Calculated properties

Within an optimally tuned hybrid with spin-orbit coupling, scheelite-type thorium orthogermanate is found to have a calculated bandgap energy of 6.92 eV. Within HSE06 hybrid DFT, Ca16PN8F7 (P-1) is found to have a calculated bandgap energy of 0.40 eV. chalcopyrite BeSnAs2 (I-42d) was studied in DD-r2SCANH with spin-orbit coupling, where its calculated bandgap energy equals 1.24 eV. Ca2In2O5 (Pnma) was studied in HSE06 hybrid DFT, where its calculated bandgap energy equals 2.71 eV. Within r2SCAN+rVV10, chalcopyrite lithium selenoindate is found to have a calculated bandgap energy of 2.12 eV. In experiments on LiInSe2 (Pna21), the band gap is 2.86 eV. Within HSE06 hybrid DFT, Cu2HgGeSeS3 (Pmn21, no. 31) is found to have a calculated bandgap energy of 0.97 eV. Within DD-r2SCANH with spin-orbit coupling, kesterite copper zinc tin sulphide is found to have a calculated bandgap energy of 1.18 eV. Within HSE06 hybrid DFT, BaSnS3 (Pnma, no. 62) is found to have a calculated bandgap energy of 1.72 eV. Within HSE06 hybrid DFT, Ra3La4O9 (Cc, no. 9) is found to have a calculated bandgap energy of 5.07 eV. HgCd2SeS2 (Cmc21, no. 36) was studied in DD-RSH-CAM with spin-orbit coupling, where its calculated bandgap energy equals 1.75 eV. Within HSE06 hybrid DFT, Al48ZrGe11O96 (C2/m, no. 12) is found to have a calculated bandgap energy of 5.76 eV. Within HSE06 hybrid DFT, monoclinic InGaO3 (C2/m) is found to have a calculated bandgap energy of 3.51 eV. When it is measured, the band gap is 3.3 eV (β-Ga2O3 type, approximate). Within r2SCAN+rVV10, Bi4Sb2S9 (P21/m, no. 11) is found to have a calculated bandgap energy of 1.41 eV. CaMgGa3 (I-4m2, no. 119) was studied in r2SCAN meta-GGA, where its calculated bandgap energy equals 0.00 eV. Within an optimally tuned hybrid, Sc3AlO6 (R-3, no. 148) is found to have a calculated bandgap energy of 7.25 eV. Ag2GaAlSe4 (I-4) was studied in an optimally tuned hybrid with spin-orbit coupling, where its calculated bandgap energy equals 2.29 eV. Within r2SCAN+rVV10, Cu2HgSiTe3Se (Cm, no. 8) is found to have a calculated bandgap energy of 0.14 eV. Within HSE06 hybrid DFT, Ag8Se (I4/mmm, no. 139) is found to have a calculated bandgap energy of 0.00 eV. YNiGe2 (Cmcm) was studied in DFT (PBEsol), where its calculated bandgap energy equals 0.00 eV. Within HSE06 hybrid DFT, Cu2SnSe2S (Cmc21, no. 36) is found to have a calculated bandgap energy of 0.43 eV. Within HSE06 hybrid DFT, BaZn(CN2)2 (Pbca, no. 61) is found to have a calculated bandgap energy of 5.05 eV. Within PBE0, Y15CoO16(O2)8 (Cm) is found to have a calculated bandgap energy of 3.60 eV. zinc-blende magnesium telluride was studied in HSE06 hybrid DFT, where its calculated bandgap energy equals 3.33 eV. In the lab, it shows a band gap of 3.6 eV. Within HSE06 hybrid DFT, ZnMoN2 (P63mc) is found to have a calculated bandgap energy of 0.56 eV.